Calculated properties

| Crystal | Space group | Case | Method | Remark | Result | measured |
|---|---|---|---|---|---|---|
| ordered Ge0.5Si4.5C2 | Cm | V_{C}[0] center (site 1 of 4), calculated in a cell of 42 atoms | PBEsol | - | density of states within about 0.4 eV of the Fermi level 0.153 states/eV per atom | - |
| SnPbTe2 | R-3m | Te_{Pb}[0] center, relative to the pure elements, supercell of 28 atoms | PBEsol | doubtful | formation energy 1.27 eV | - |
| GeSiCSn | P3m1 | - | PBEsol | - | density of states within about 0.2 eV of the Fermi level 0.077 states/eV per atom | - |
| Al7P4As3 | R3m | neutral P vacancy (site 2 of 4), 42-atom cell | PBE | - | mean outward shift of the defect site's first shell of neighbours -0.210 Å; largest shift of a host atom 0.491 Å | - |
| Sn3MgO4 | Cm | two-dimensional structure, 2 ML | PBE+D3(BJ) | - | cleavage energy 0.87 J/m² | - |
| Sn2AgLi2 | I4_1/amd | (001) facet, slab thickness = 14.9 Å | PBE+D3(BJ) | - | density of states within about 0.2 eV of the Fermi level 0.424 states/eV per atom | - |
| SrPbTiSnO6 | R3m | - | PBE | - | mean electron effective mass 0.83 electron masses | - |
| Li4NH | I41/a | (001) surface, 9.8 Å film | SevenNet-0 (machine-learned potential) | - | surface energy 0.69 J/m² | - |
| LaCuOSe (lanthanum copper oxyselenide) | P4/nmm | (100) facet, slab thickness = 6.0 Å | vdW-DF-C09 | - | ionization potential 3.45 eV | - |
| NbTaHfC3 | P3m1 | Hf_{Nb}[0] center, relative to the pure elements, supercell of 24 atoms | PBEsol | - | formation energy -0.85 eV | - |
| Zr2Nb3SiCN3 | Cm | - | LDA | - | density of states within about 0.4 eV of the Fermi level 0.380 states/eV per atom | - |
| PdNiGeSi | Pmc21 | - | r2SCAN | - | formation energy -0.39 eV per atom | - |
| Ag2Na3F5 | Immm | - | PBE+D3(BJ) | doubtful: it includes the strain energy of another functional's geometry | formation energy -2.00 eV per atom | - |
| rutile SnO2 | P42/mnm | (001) surface, 4.8 Å film | HSE06@PBE | - | ionization potential 7.61 eV | SnO2 (rutile, P42/mnm): ionisation energy = 8.5 eV |
| Sn2PbO3 | P2_1/m | two-dimensional structure, 2 ML | HSE06@PBE | - | computed band gap 2.08 eV | - |
| B3 aluminum arsenide | - | (110) facet, slab thickness = 12.2 Å | PBEsol | - | ionization potential 5.40 eV | AlAs (F-43m): ionisation energy = 6 eV |
| NiPtGeSi | - | (010)-oriented film, about 12 Å thick, with ruthenium in place of the outermost platinum | r2SCAN | - | work function 4.43 eV | - |
| Al5PAs4 | R3m | Ge substituting for P, 1 in 4 | RPBE | doubtful: it includes the strain energy of another functional's geometry | substitution energy 2.14 eV | - |
| ZrWCB | R3m | - | PBE | - | density of states within about 0.4 eV of the Fermi level 0.372 states/eV per atom | - |
| BiSbTe2Se | R3m | - | r²SCAN+rVV10 | - | mean electron effective mass 0.13 electron masses | - |
| TaWMo3P5 | P3m1 | neutral Mo-on-P antisite (site 4 of 5), 30-atom cell, from the pure elements | LDA | - | formation energy 4.81 eV | - |
| Zr2CN | P4/mmm | (110) surface, 11.6 Å film | AM05 | - | density of states within about 0.2 eV of the Fermi level 0.240 states/eV per atom | - |
| SbGaSe2Te | Cm | - | PBE+D3(BJ) | - | volume 25.3 Å³ per atom | - |
| InSe (indium monoselenide) | - | two-dimensional structure | PBE | doubtful: it includes the strain energy of another functional's geometry | formation energy -0.49 eV per atom | - |
| LiFeAs (lithium iron arsenide) | P4/nmm | (100) facet, slab thickness = 3.7 Å | PBEsol | doubtful | computed band gap 0.00 eV | - |
| AgInSe2 (silver indium diselenide) | P4/nmm | - | r2SCAN | - | density of states within about 0.4 eV of the Fermi level 0.269 states/eV per atom | - |
| NbSSe | P6_3mc | two-dimensional structure, 3 ML | PBE+D3(BJ) | doubtful | work function 5.63 eV | - |
| cubic boron arsenide | F-43m | V_{As}[0] center, calculated in a cell of 32 atoms | r2SCAN | - | net spin moment of the cell 1 μB; largest spin moment on one atom 0.116 μB | - |
| GeSi11 | Cm | V_{Si}[0] center (site 1 of 11), calculated in a cell of 36 atoms | PBEsol | - | largest spin moment on one atom 0.000 μB | - |
| 1T-HfS2 | P-3m1 | sheet, 1 layer | PBE | doubtful: it includes the strain energy of another functional's geometry | formation energy -1.60 eV per atom | - |
| CsCl-type AlPd | - | Al_{Pd}[0] center, calculated in a cell of 32 atoms | PBE | - | density of states within about 0.4 eV of the Fermi level 0.303 states/eV per atom | - |
| Pt2Al3 | P-3m1 | Ga substituting for Al (11-fold site), 1 in 18 | PBE | doubtful: it includes the strain energy of another functional's geometry | substitution energy 0.66 eV | - |